## Ag3In in P6_3/mmc, Pb_In, on 1 of 6 sublattice sites
r2SCAN results
lattice constant a: 5.977 Å
lattice parameter c: 4.816 Å
average of the 12 shortest interatomic distances from the doping site: 3.031 Å
per-atom volume change ΔV/V0: 1.592 %

## FeIr3Rh12 in P4/mmm
MACE-MPA-0 (machine-learned potential) results
formation enthalpy: -0.02 eV per atom

## HfMo3Se2Te6 in P3m1, Sb substituting for Te (site 6 of 6), 1 in 24
HSE06 results
remark: doubtful: it includes the strain energy of another functional's geometry
substitutional energy: 0.97 eV

## Ge3PO4F3 in P1
r2SCAN results
remark: doubtful: it includes the strain energy of another functional's geometry
formation enthalpy: -2.03 eV per atom

## Mg4Pt3 in R-3m, (0001) surface, 21.2 Å film
r2SCAN results
average distance from each atom to its closest neighbor: 2.668 Å
height difference between the highest and lowest nuclei in the film: 19.51 Å
closest atom–atom distance: 2.657 Å

## ZrIr2 in I41/amd, (001) surface, 6.2 Å film
r2SCAN+SOC results
remark: doubtful: it includes the strain energy of another functional's geometry
surface formation energy: 2.54 J/m²

## TiIr2Ga in P4/mmm, vanadium substitutional on titanium, on 1 of 8 sublattice sites
r2SCAN results
substitutional energy: 1.36 eV

## In5AlN5As in P1, Ga substituting for In (site 3 of 5), 1 in 10
PBEsol results
substitutional energy: -0.21 eV

## Y2AgSn in P4/mmm, neutral Sn vacancy, 32-atom cell, from the pure elements
r2SCAN+SOC results
formation energy: 2.35 eV

## Hf2NbMn8Al in P3m1, neutral Al_Mn (next to 6 Mn), 36 atoms/cell
PBEsol+DMFT results
long-time d-shell moment in the paramagnet (maximum over sites): 0.921 μ_B
maximum short-time (τ = 0) d-shell moment: 2.232 μ_B

## Mo2VSe2Te4 in P3m1, As_Se (site 1 of 2), on 1 of 8 sublattice sites
PBEsol+DMFT results
long-time d-shell moment in the paramagnet (maximum over sites): 0.643 μ_B
maximum short-time (τ = 0) d-shell moment: 1.927 μ_B

## AuAlS2 in P4_2/m, (101)-oriented surface, 12.5 Å thick film
HSE06 results
electron affinity (EA): 3.16 eV

## Ag5Cu3 in R3m
PET-OMat-S (machine-learned potential) results
second-order elastic constant C44: 24.82 GPa
isotropic Poisson ratio (VRH): 0.377
longitudinal acoustic velocity (polycrystalline average): 3.777 km s⁻¹
polycrystalline transverse sound velocity: 1.679 km s⁻¹
Debye temperature from elastic constants: 225.3 K

## PtPd3Al3Si in R3, Ga_Pt, on 1 of 4 sublattice sites
PBEsol results
substitutional energy: 3.03 eV

## V2Ru3Fe3 in R3m
optPBE-vdW results
electronic DOS in a window of about ±0.4 eV centered on the Fermi energy: 0.886 states/eV per atom
degree of spin polarisation around EF: -11.04 %
maximum spin magnetic moment on a single atom: 2.822 μ_B

## Pd4Au3, (001) slab, approx. thickness: 10 Å, orientation: {110} (parent cubic basis)
r2SCAN results
calculated band gap Eg: 0.00 eV

## Ir2ZnAl in P4/mmm
SevenNet-0 (machine-learned potential) results
incompressibility: 239 GPa

## Rh3Sn in Pm-3m, (111)-oriented surface, 4.5 Å thick film
SCAN+rVV10 results
electronic DOS in a window of about ±0.2 eV centered on the Fermi energy: 1.005 states/eV per atom

## Pd5Cu2Sb in I4/mmm, (100)-oriented surface, 8.1 Å thick film
PBEsol results
WF: 4.88 eV

## MgAg2GaF7 in Imma, O substituting for F (next to 1 Ga), 1 in 28
r2SCAN+D4 results
calculated widest band gap in the vicinity of the Fermi level: 1.714 eV
calculated energy gap between occupied and unoccupied states: 0.266 eV

## Nb2V3Tl in Amm2
r2SCAN-L results
electronic DOS in a window of about ±0.4 eV centered on the Fermi energy: 0.939 states/eV per atom

## Mg3S2Se in Cc, (010)-oriented surface, 18.3 Å thick film
HSE06 results
calculated band gap Eg: 3.97 eV

## MnPt5P in P4/mmm
LDA results
electronic DOS in a window of about ±0.4 eV centered on the Fermi energy: 0.459 states/eV per atom
degree of spin polarisation around EF: 42.72 %
maximum spin magnetic moment on a single atom: 3.810 μ_B
magnetocrystalline anisotropy energy (MAE, easy axis positive): -0.286 meV/atom
magneto-crystalline anisotropy energy (MAE) per volume (positive values favour an easy axis): -3.155 MJ/m³
orbital magnetic moment of the most magnetic element: 0.034 μ_B
observed: ordered moment = 3.051 μB (for Mn, 9 K, powder neutron diffraction)

## In2Se in P63/mmc, neutral Se vacancy, 24-atom cell
HSE12s results
electronic DOS in a window of about ±0.4 eV centered on the Fermi energy: 0.304 states/eV per atom